As measured, unstrained BaZnOS (Cmcm) has a volume of 19.47 Å³/atom (240 K, diffraction). When BaZnOS [No. 63] (-1% uniaxial strain along [100]) is calculated with DFT (PBEsol), the mean atomic volume is 18.9 Å³/atom.
When ordered Sc$_{0.5}$Al$_{0.5}$N [No. 12] (-1.6% biaxial strain in the (010) plane) is calculated with DFT (PBE), the CBM effective mass is 0.34 m0.
In experiments on Ge2SSe (alloy, Pnma), the smallest direct gap is 1.38 eV (polarised absorption and photoreflectance). When Ge2SSe [Pm] is calculated with HSE06@PBE, the theoretical minimum direct band gap is 1.568 eV.
We ran LDA (VWN) on cubic Li3Bi [Fm-3m] (-1.5% uniaxial strain along [111]) and found that its CBM effective mass is 0.36 m0.
We ran r²SCAN+rVV10 on TiMo$_2$WS$_8$ [No. 156] and found that its theoretical band-gap energy is 0.00 eV.
When PtIrGeSi [Pmn21] (+2% uniaxial strain along [010]) is calculated with DFT (PBE), the density of states within about 0.2 eV of the Fermi energy is 0.186 states/eV per atom, the strain energy E$_s$ is 4.724 meV per atom and the uniaxial stress (tension positive) is 4.628 GPa.
When a nanosheet of LiCuBr$_2$ (-0.5% uniaxial strain in its plane, at right angles to a shortest lattice vector) is calculated with DFT (PBE) (remark: doubtful: the reference from which the result counts may be unsound), the EA is 3.16 eV.
When RhNi5Al6 [P4/mmm] is calculated with MACE-MPA-0 (machine-learned potential), the polycrystalline shear modulus in the Voigt-Reuss-Hill approximation is 77.08 GPa, the E$_{Hill}$ is 201.7 GPa, the elastic stiffness coefficient c$_{11}$ is 232.6 GPa, the elastic stiffness coefficient c$_{12}$ is 148.5 GPa, the elastic stiffness coefficient c$_{13}$ is 145.8 GPa and the elastic stiffness coefficient c$_{33}$ is 235.8 GPa.
We ran DFT (PBE) on CoNiSi$_4$ [No. 141] (-0.8% uniaxial strain along [110]) and found that its mean atomic volume is 12.9 Å³/atom.
When Sc$_2$AlN$_3$ [No. 164] (+3% uniaxial strain along [1-100]) is calculated with DFT (PBEsol), the lowest optical-branch frequency at the BZ center (negative for an imaginary mode) is 175.1 cm^-1.
Measurements on SnPbO3 (Fd-3m) find a volume of 15.39 Å³/atom (diffraction). When SnPbO$_3$ [No. 38] is calculated with DFT-LDA, the mean atomic volume is 13.4 Å³/atom.
We ran DFT (PBEsol) on Fe$_2$Ni [No. 67] and found that its mean atomic volume is 10.8 Å³/atom.
When NaAu$_3$S$_2$ [No. 12] is calculated with PET-MAD-S 1.6 (machine-learned potential), the mean atomic volume is 23.5 Å³/atom.
When Ti2CN [Pmmn] (+1.6% uniaxial strain along [100]) is calculated with MACE-MPA-0 (machine-learned potential), the strain energy E$_s$ is 3.804 meV per atom and the uniaxial stress (tension positive) is 7.710 GPa.
Experiment gives unstrained PbF2 (Fm-3m) a volume of 18.02 Å³/atom (diffraction). We ran PET-OMAD-S (machine-learned potential) on PbF$_2$ [No. 225] (+1.5% biaxial strain in the (111) plane) and found that its mean atomic volume is 17.3 Å³/atom.
Measurements on unstrained MnSi (cubic B20, P213) find an ordered moment of 0.4 μB (for Mn, helimagnetic ordered state). When B20 MnSi (-0.8% uniaxial strain along [111]) is calculated with DFT (PBEsol), the density of states within about 0.2 eV of the Fermi energy is 0.683 states/eV per atom, the spin polarization near the Fermi level is -36.72 %, the max. atomic spin moment m$_s$ is 0.960 μB, the strain energy E$_s$ is 0.912 meV per atom and the uniaxial stress (tension positive) is -3.077 GPa.
We ran DFT (PBE) on wurtzite ZnS (+2% biaxial strain in the (0001) plane, other dimensions held) and found that its average nearest-neighbour interatomic distance is 2.383 Å, its minimum first-shell distance around S is 2.383 Å and its d$_{max}$ from S to its first coordination shell is 2.393 Å.
When Hf$_2$Zr$_5$N$_7$ [No. 12] (C2/m order with 48% unlike pairs) is calculated with DFT (PBEsol), the formation energy per atom is -1.98 eV per atom.
When ordered Cs$_{0.5}$Na$_{0.5}$Cl [No. 166] (-1.5% biaxial strain in the (0001) plane) is calculated with DFT (PBE), the a-axis length is 4.377 Å, the unit-cell parameter c is 22.99 Å, the crystallographic density D$_x$ is 2.962 g/cm³, the average nearest-neighbour interatomic distance is 3.069 Å, the minimum first-shell distance around Cl is 2.952 Å and the d$_{max}$ from Cl to its first coordination shell is 2.952 Å.
When Ta$_3$W$_3$N$_4$ [No. 99] (-1% uniaxial strain along [110]) is calculated with MACE-MPA-0 (machine-learned potential), the strain energy E$_s$ is 1.680 meV per atom and the uniaxial stress (tension positive) is -4.623 GPa.
We ran DFT (PBEsol) on GeSnO4 [Cmmm] (-1.5% uniaxial strain along [010]) and found that its lowest optical-branch frequency at the BZ center (negative for an imaginary mode) is 112.0 cm^-1.
When NiAuSn$_6$Bi$_2$ [No. 5] is calculated with r²SCAN+rVV10, the density of states within about 0.2 eV of the Fermi energy is 0.424 states/eV per atom.
We ran DFT (PBEsol) on ordered Sc$_{0.875}$In$_{0.125}$N [No. 12] and found that its CBM effective mass is 0.26 m0.
When ordered Cd$_{0.25}$Zn$_{0.75}$O [No. 156] is calculated with DFT (PBEsol), the mean atomic volume is 12.9 Å³/atom.